DFT results

Q: What does LAK give for Ca<sub>4</sub>Co<sub>3</sub>Ir<sub>3</sub>Pb<sub>2</sub> (R-3m, no. 166) ((0001)-plane biaxial strain: +3%)?
A: The electronic DOS in a window of about ±0.4 eV centered on the Fermi energy is 0.626 states/eV per atom, the spin polarization ratio near the Fermi energy is -22.94 % and the largest local spin magnetic moment μ<sub>spin</sub> is 2.003 μ_B.

Q: What does DFT-HSE06 give for HfZrTiSe6 (P312)?
A: The calculated E<sub>g</sub> is 0.73 eV.

Q: What does DFT-HSE06 give for NbWMo<sub>2</sub>Rh<sub>2</sub> (Imm2, no. 44)?
A: The calculated E<sub>g</sub> is 0.00 eV.

Task: estimate the DFT-PBEsol result for Ti<sub>15</sub>Ru (Pm-3m, no. 221).
Answer: heat of formation -0.04 eV atom⁻¹

Task: estimate the DFT-r2SCAN result for Al<sub>6</sub>NP<sub>4</sub>As (P3m1, no. 156).
Answer: bulk modulus B<sub>0</sub> 95 GPa

Task: estimate the PBEsol+SOC result for ScCr2AlO6 (R3) (+0.8% uniaxial strain along [0001]).
Answer: magnetic moment per atom 0.60 μB per atom

Task: estimate the DFT-r2SCAN result for CoAg (P2<sub>1</sub>/m, no. 11).
Answer: bulk modulus B<sub>0</sub> 128 GPa

Q: What does BLYP give for CrZr<sub>2</sub>NbN<sub>4</sub> (C2/m, no. 12)?
A: The calculated E<sub>g</sub> is 0.00 eV.

Q: What does DFT-PBEsol give for Rh<sub>4</sub>Co<sub>5</sub> (I4/mmm, no. 139)?
A: The a-axis length is 7.644 Å, the c-axis length is 3.661 Å, the volumetric mass density is 10.97 g/cm³ and the nearest-neighbor distance averaged over all atoms is 2.479 Å.

Task: estimate the r²SCAN+SOC result for C11b U<sub>2</sub>Mo (remark: doubtful: it includes the strain energy of another functional's geometry).
Answer: heat of formation 0.07 eV atom⁻¹

Task: estimate the DFT-r2SCAN result for Y<sub>6</sub>FeO<sub>12</sub> (R-3, no. 148).
Answer: heat of formation -3.30 eV atom⁻¹

Task: estimate the r²SCAN+D3(BJ) result for C<sub>34</sub>H<sub>16</sub> (P2<sub>1</sub>/c, no. 14) ((001)-plane biaxial strain: -0.75%).
Answer: electron effective mass 1.24 m0

Task: estimate the vdW-DF2 result for CdHg<sub>4</sub>Se<sub>5</sub> (I-4, no. 82).
Answer: G<sub>VRH</sub> 10.23 GPa, isotropic Young's modulus in the Voigt–Reuss–Hill (VRH) scheme 27.89 GPa, elastic constant C<sub>11</sub> 44.78 GPa, elastic constant C<sub>12</sub> 26.62 GPa, elastic constant C<sub>13</sub> 30.41 GPa and elastic constant C<sub>33</sub> 41.11 GPa

Q: What does DFT (LDA) give for Li<sub>2</sub>C<sub>2</sub>N<sub>2</sub>SeS (P1, no. 1) (P1 configuration, 67% heteroatomic pairs) (remark: doubtful: it includes the strain energy of another functional's geometry)?
A: The relative energy vs. Pm ordering is -0.427 meV/atom.

Q: What does MACE-MPA-0 (machine-learned potential) give for Fe3RhNi8 (C2/m)?
A: The atomic volume is 11.5 Å^3/atom.

Q: What does MACE-MPA-0 (machine-learned potential) give for BaAu<sub>2</sub>Si (P6<sub>3</sub>/mmc, no. 194) (using the BaNi<sub>2</sub>Si cell parameters)?
A: The elastic constant C<sub>44</sub> is 58.54 GPa, the VRH Poisson's ratio is 0.385, the polycrystalline longitudinal sound velocity is 4.405 km/s, the transverse elastic wave velocity in the polycrystal is 1.903 km/s and the Debye temperature derived from elastic moduli is 235.3 K.

Q: What does vdW-DF-cx give for NbNi<sub>2</sub>Rh<sub>3</sub>Al<sub>2</sub> (P3m1, no. 156) (remark: doubtful: it includes the strain energy of another functional's geometry)?
A: The heat of formation is -0.40 eV atom⁻¹.

In the lab, unstrained Cu3Se2 (P-421m) shows a volume of 17.56 Å³/atom (diffraction).
Q: What does PET-OMAD-S (machine-learned potential) give for Cu<sub>3</sub>Se<sub>2</sub> (R32, no. 155) ((0001)-plane biaxial strain: +3.6%)?
A: The atomic volume is 16.6 Å^3/atom.

Q: What does PBEsol+D3 give for In<sub>3</sub>Ga<sub>2</sub>AlP<sub>6</sub> (Pm, no. 6) (shear strain of +6.75% between the [010] and [100] directions) (remark: doubtful)?
A: The electron effective mass is 0.19 m0.

In the lab, unstrained FeSi (cubic, P213) shows a density of 6.1 g/cm³ (298 K).
Q: What does DFT-r2SCAN give for FeSi (Pm-3m, no. 221) (uniaxial strain ε = -0.5% along [001])?
A: The volumetric mass density is 6.896 g/cm³, the nearest-neighbor distance averaged over all atoms is 2.359 Å, the smallest first-neighbour distance of silicon is 2.359 Å, the maximum first-shell bond length around silicon is 2.359 Å and the ⟨ε<sub>⊥</sub>⟩ is 0.110 %.

Task: estimate the PET-MAD-S 1.6 (machine-learned potential) result for Ga5P3As2 (C2).
Answer: atomic volume 21.2 Å^3/atom

Q: What does rVV10 give for RePd<sub>12</sub> (Im-3, no. 204)?
A: The electronic DOS in a window of about ±0.4 eV centered on the Fermi energy is 1.195 states/eV per atom.

Task: estimate the OFR2 result for CsNa2As (Fm-3m).
Answer: directional harmonic mean hole mass ⟨1/m<sub>h</sub>*⟩⁻¹ 0.279 m0

Q: What does DFT-r2SCAN give for Ga<sub>2</sub>Al<sub>3</sub>NSb<sub>4</sub> (R3m, no. 160)?
A: The heat of formation is -0.10 eV atom⁻¹.

Task: estimate the DFT-r2SCAN result for CaPdIn<sub>4</sub> (Cmcm, no. 63).
Answer: a-axis length 4.509 Å, cell length b 16.73 Å, c-axis length 7.547 Å, volumetric mass density 7.068 g/cm³ and nearest-neighbor distance averaged over all atoms 2.859 Å

Task: estimate the WC result for antiperovskite Sc<sub>3</sub>InN (Pm-3m, no. 221).
Answer: electronic DOS in a window of about ±0.2 eV centered on the Fermi energy 0.466 states/eV per atom

Task: estimate the DFT-PBEsol result for La<sub>2</sub>Pd<sub>3</sub>PtAgGa<sub>3</sub> (Cm, no. 8) (-3% (001) biaxial strain, out-of-plane dimension fixed).
Answer: electronic DOS in a window of about ±0.4 eV centered on the Fermi energy 0.500 states/eV per atom, strain-induced change in total energy 26.50 meV/atom and mean biaxial stress (tension positive) -8.084 GPa

Task: estimate the PET-OMat-S (machine-learned potential) result for Zr4PbC2Se (P-6m2).
Answer: atomic volume 17.7 Å^3/atom

Q: What does rev-vdW-DF2 give for TiMo<sub>3</sub>S<sub>6</sub>Te<sub>2</sub> (P3m1, no. 156) ((0001)-plane biaxial strain: +1.6%)?
A: The atomic volume is 20.2 Å^3/atom.

Q: What does BEEF-vdW give for Sr<sub>2</sub>RuCuZn<sub>6</sub> (C2/m, no. 12)?
A: The atomic volume is 22.1 Å^3/atom.

Q: What does DFT-PBEsol give for MgAu<sub>5</sub>Hg<sub>2</sub> (I4/mmm, no. 139) (remark: without LO-TO splitting)?
A: The top zone-centre optical mode is 237 cm⁻¹.

Q: What does DFT-r2SCAN give for Li<sub>4</sub>CrFe<sub>3</sub>O<sub>8</sub> (P2/m, no. 10) ((001)-plane biaxial strain: -0.8%)?
A: The a-axis length is 5.044 Å, the cell length b is 5.824 Å, the c-axis length is 5.114 Å, the volumetric mass density is 4.393 g/cm³, the nearest-neighbor distance averaged over all atoms is 2.037 Å and the smallest first-neighbour distance of lithium is 2.109 Å.